| formula | symmetry | system | method | V/N [Å³/atom] | measured |
|---|---|---|---|---|---|
| WO3 | Pm-3m | -1% biaxial strain in the (001) plane | AM05 | 14 | unstrained WO3 (P21/c): volume 13.22 Å³/atom (diffraction) |
| Cd4SSeTe2 | Pm | - | PBEsol | 30 | - |
| AlB2-type HfB2 | P6/mmm | - | PBEsol | 10 | volume 9.90 Å³/atom (diffraction) |
| orthorhombic Ag3Sn | - | - | CHGNet 0.3.0 (machine-learned potential) | 20 | volume 18.49 Å³/atom (diffraction) |
| CrWFe2Ga4Ge4 | I-42m | - | MACE-MPA-0 (machine-learned potential) | 15 | - |
| ordered In0.5Ga0.5Se | R3m | at 2 GPa | LDA | 24 | - |
| lead(II) titanate | P4mm | - | r²SCAN | 13 | volume 12.68 Å³/atom (298 K, diffraction) |
| SnGeSi2O8 | Pm | ε_biax = -2% in the (001) plane | PBEsol | 9 | - |
| NaCuH2S2 | Pccm | ε_biax = +1% in the (010) plane | r²SCAN | 16 | - |
| titanium(IV) bromide | C2/c | ε_biax = -2.4% in the (001) plane | r²SCAN+D3(BJ) | 28 | unstrained TiBr4 (Pa-3): volume 35.67 Å³/atom (diffraction) |
| ordered Ge0.75Si0.25O2 | C2/m | - | r²SCAN | 9 | - |
| GeS2 | P42/nmc | - | PBE+D3(BJ) | 22 | GeS2 (I-42d): volume 22.88 Å³/atom (diffraction) |